With r2SCAN, we obtain for the (10-10) face of ScRuIn intermetallic in P-62m, #189 (4.4 Å thin film) a work function Φ of 4.0 eV.
With HSE06, we obtain for the (001) surface of BaSn2O3 in Imma (10.3 Å film) a conduction band minimum below the vacuum level of 2.9 eV.
With PBEsol, we obtain for the (100) face of yttrium iron germanide (YFe4Ge2) in P4_2/mnm, #136 (10.7 Å thin film) a work function Φ of 4.5 eV.
With LDA, we obtain for Cu_Ni in Y2NiZn intermetallic in Fm-3m, #225 (dopant: Cu, 12.5%) a N(E) within ~0.4 eV of EF of 0.762 states/eV per atom.
Calculations on a Cd3S3TeZn(11-20) slab in R3m, #160 (12.4 Å thin film) with TASK yield a conduction band minimum below the vacuum level of 3.7 eV.
With r2SCAN0, we obtain for neutral Cs_i in cesium copper hafnium fluoride (Cs2Cu3HfF12) in R-3m, #166 (cell size N_atoms = 36) (remark: not the ground state) a computed highest occupied to lowest unoccupied eigenvalue gap of 0.000 eV, a M_tot per cell of 5 μB and a maximum local spin moment of 0.850 μB.
Calculations on Ir substituting for W in WAl5 in P6322 (1 in 8) with optB88-vdW yield a N(E) within ~0.4 eV of EF of 0.227 states/eV per atom.
Calculations on titanium ditelluride in P6_3mc, #186 with rVV10 yield a N(E) within ~0.2 eV of EF of 0.533 states/eV per atom.
With PBEsol, we obtain for the (100) surface of Mg2Cd3Te5 in C2 (20.4 Å film) an ionisation energy of 5.3 eV.
Calculations on neutral V_Pt (site 4 of 4) in ScPt9Sn2 intermetallic in P4/mmm, #123 (cell size N_atoms = 24) with r2SCAN yield an average outward movement of the atoms coordinating the defect site of -0.036 Å and a maximum host-atom displacement of 0.120 Å.
Calculations on the (10-10) face of potassium bismuth telluride (KBiTe2) in R-3m, #166 (7.8 Å thin film) with PBEsol+D3(BJ) (remark: doubtful: it includes the strain energy of another functional's geometry) yield a surface energy σ of 0.6 J/m2.
With HSE06, we obtain for an IO6RhSr(11-20) slab in P312, #149 (5.2 Å thin film) an ionisation energy of 6.7 eV.
With HSE06, we obtain for neutral V_C in chromium iron gallium carbide (CrFe2GaC) in P4/mmm, #123 (30-atom host supercell, chemical potentials taken from the elemental phases) (remark: doubtful: it includes the strain energy of another functional's geometry) an E_f of -0.6 eV.
Calculations on the (100) surface of CaAu2In2 in I4/mmm (8.6 Å film) with HISS yield a N(E) within ~0.2 eV of EF of 0.483 states/eV per atom.
Calculations on ScNiPt4 intermetallic in Cmmm, #65 with r2SCAN yield a heat of formation of -0.6 eV per atom.
Calculations on stannite-type CdCu2GeTe4 with HSE06+SOC yield a computed widest band gap in the vicinity of the Fermi level of 0.584 eV and a computed highest occupied to lowest unoccupied eigenvalue gap of 0.584 eV.
Calculations on Pt substituting for Ag in AgInTe2 in I-42d (1 in 8) with HSE06 yield a ΔE_sub of 1.1 eV.
Calculations on the (001) surface of Sr2Pb in Pnma (10.1 Å film) with HSE06 yield an ionisation energy of 2.7 eV.
With WC, we obtain for Li2O in Fm-3m a computed widest band gap in the vicinity of the Fermi level of 4.895 eV and a computed highest occupied to lowest unoccupied eigenvalue gap of 4.895 eV. Measurements on it find a band gap of 8.0 eV.
With PBEsol, we obtain for neutral V_Ga (site 2 of 2) in lithium silver gallium sulfide (LiAgGa2S4) in I-4, #82 (32-atom host supercell, chemical potentials taken from the elemental phases) (remark: doubtful) an E_f of 5.0 eV.
Calculations on Mo3Si5C8 in R3m with r2SCAN yield a heat of formation of 0.1 eV per atom.
With LDA+SOC, we obtain for the (100) face of Np2Ni2In intermetallic in P4/mbm, #127 (7.0 Å thin film) (remark: not the ground state) a net magnetization of 1.2 Bohr magnetons per atom.
With PBEsol, we obtain for ordered Ta0.5Nb0.5P in Pc, #7 (remark: without LO-TO splitting) a highest phonon wavenumber at q = 0 (without LO–TO splitting) of 416 1/cm.
With BEEF-vdW, we obtain for the (110) face of AgCu5 intermetallic in P4/mmm, #123 (3.7 Å thin film) (remark: doubtful: it includes the strain energy of another functional's geometry) a surface energy σ of 1.2 J/m2.
With r2SCAN, we obtain for AgPdPb8 intermetallic in C222, #21 (remark: doubtful: the cell and its end members may not have kept one structure) a ΔE_mix vs. Ccce PdPb4 and Ccce AgPb4 of -4.602 meV per atom.
Calculations on Se_As in AsAuHLa in P3m1, #156 (1 out of 8) with r2SCAN+SOC yield a computed widest band gap in the vicinity of the Fermi level of 0.435 eV and a computed highest occupied to lowest unoccupied eigenvalue gap of 0.000 eV.
With PBEsol, we obtain for a (001) film of Au4Ag3In2 (about 8 Å thick (on the ordered crystal's own axes), with Sn for the outermost Ag) a mean nearest-neighbour distance of 2.795 Å, a height difference Δz between the highest and lowest atoms of 7.752 Å and a substituent–host nearest-neighbor distance in the film of 2.755 Å.
With PBEsol, we obtain for the (010) surface of Sr2Ga2Ge in C2/m (8.4 Å film) a surface energy σ of 0.8 J/m2.
With HSE06, we obtain for YInSe3 in P21/m a computed energy gap of 2.3 eV.
With MS1, we obtain for AgInSTe in Cc, #9 (remark: doubtful: it includes the strain energy of another functional's geometry) a heat of formation of -0.3 eV per atom.
Calculations on the (110) face of TaMo8 intermetallic in I4/mmm, #139 (20.0 Å thin film) with HISS (remark: doubtful: it includes the strain energy of another functional's geometry) yield a surface energy σ of 3.6 J/m2.
With PBEsol, we obtain for the (010) face of vanadium niobium oxide (VNbO4) in Cmm2, #35 (10.0 Å thin film) a surface energy σ of 0.6 J/m2.